Crystal & Symmetry & System & measured & Method & Remark & Result \\
\hline
tetragonal LaYCuS₄ & I4mm, No. 107 & at p = 5 GPa & - & PET-MAD-S 1.6 (machine-learned potential) & - & volume 19 Å³ per atom \\
tetragonal CrCo₃Tl₂Se₄ & P-4m2, No. 115 & +3.6% shear deformation between [110] and [001] & - & rev-vdW-DF2 & doubtful & density of states within about 0.2 eV of the Fermi level 0.517 states/eV per atom; spin polarisation near the Fermi level 40.24 %; largest spin moment on one atom 2.589 μB; energy relative to the unstrained cell 1.371 meV/atom; shear stress 0.609 GPa \\
Al2TeSe & R3m & - & - & LDA (VWN) & doubtful & mean electron mass 0.38 electron masses \\
tetragonal Ba₂TaSnO₆ & P4/mmm, No. 123 & biaxially strained by +2.4% in the (100) plane & - & PBEsol & - & lattice constant c 8.632 Å; density 7.404 g/cm³; mean distance to the nearest neighbour 2.222 Å; shortest distance from Ba to its first shell of neighbours 2.954 Å; longest distance from Ba to its first shell of neighbours 3.050 Å; strain normal to the (100) plane -1.179 % \\
hexagonal Ta₂NbN₃ & P-6, No. 174 & biaxially strained by -2.25% in the (10-10) plane & - & PBE & - & energy relative to the unstrained cell 22.91 meV/atom; mean in-plane stress, positive in tension -14.33 GPa \\
tetragonal ZrSi₂C₃ & I-4m2, No. 119 & - & - & PET-OMat-S (machine-learned potential) & - & lowest optical phonon at the zone centre (negative if imaginary) 173.7 cm⁻¹ \\
monoclinic Y₂ScInN₄ & C2/m, No. 12 & +1.2% strain applied along the [001] axis & - & PBEsol & - & static permittivity 52 \\
Ag2ClBr & Amm2 & - & - & PET-MAD-S 1.6 (machine-learned potential) & - & energy of formation -0.6 eV per atom \\
AlN (aluminum nitride) & - & +1.2% shear deformation between [0001] and [11-20] & - & MEAM (force field) & - & energy relative to the unstrained cell 0.324 meV/atom; shear stress 0.829 GPa \\
rhombohedral FePSe₃ & R-3, No. 148 & - & FePSe3 (R3): volume 22.43 Å³/atom (diffraction) & PBE+D3(BJ) & doubtful & volume 19 Å³ per atom \\
In3V3N8 & P-6 & - & - & PBEsol & doubtful: it includes the strain energy of another functional's geometry & energy of formation -0.5 eV per atom \\
hexagonal HfMoN₂ & P-6m2, No. 187 & (11-20) in-plane biaxial strain of +1.5%, no out-of-plane cell relaxation & - & CHGNet 0.3.0 (machine-learned potential) & - & energy relative to the unstrained cell 7.590 meV/atom; mean in-plane stress, positive in tension 7.625 GPa \\
GeS & - & sheet, on the lattice of GeSe & - & vdW-DF-C09 & - & computed smallest direct gap 1.701 eV \\
monoclinic SiGe₅N₈ & Pm, No. 6 & (001) in-plane biaxial strain of +3%, no out-of-plane cell relaxation & - & r²SCAN & - & mean electron mass 0.26 electron masses \\
orthorhombic LiYMnO₄ & Pnma, No. 62 & - & - & PBE+U & - & net moment 0.4 μB per atom \\
cubic Cs₂AgAsCl₆ & Fm-3m, No. 225 & cell parameters taken from Cs₂AgSbCl₆ & - & WC & - & computed smallest direct gap 2.231 eV \\